Calculated properties

Within HSE06+D3, BiAs5Se6Te3 in P3m1 is found to have a theoretical bandgap of 0.7 eV.
Within PBEsol, AsC2Mn4Ni in P-6m2 (under biaxial strain of +1.6% in the (11-20) plane, other dimensions fixed) is found to have an average DOS within approximately ±0.2 eV of the Fermi level of 0.693 states/eV per atom, a degree of spin polarisation around EF of -20.66 %, a maximum spin magnetic moment on a single atom of 2.106 Bohr magnetons, an energy difference ΔE with respect to the unstrained lattice of 7.000 meV per atom and an average in-plane stress (tensile positive) of 6.672 GPa.
RhCd3Cu4 in I4/mmm was studied in HSE06, where its average DOS within approximately ±0.2 eV of the Fermi level equals 0.263 states/eV per atom.
GeLi8O8Sn in Amm2 was studied in LDA+U, where its me* equals 0.59 mₑ.
FeNi5 in P-62m was studied in MS-B86bl, where its net spin moment equals 1.0 Bohr magnetons per atom.
Within PBEsol, Ag2Cu3NiSn2 in Pm is found to have an average DOS within approximately ±0.2 eV of the Fermi level of 0.367 states/eV per atom.
Cu5MoNi in Cm was studied in r²SCAN, where its average DOS within approximately ±0.2 eV of the Fermi level equals 0.694 states/eV per atom.
Measurements on Ni2Si2Zr (I4/mmm) find a volume of 13.61 Å³/atom (diffraction). Ni2Si2Zr in I4/mmm was studied in TM, where its atomic volume equals 13 Å3/atom.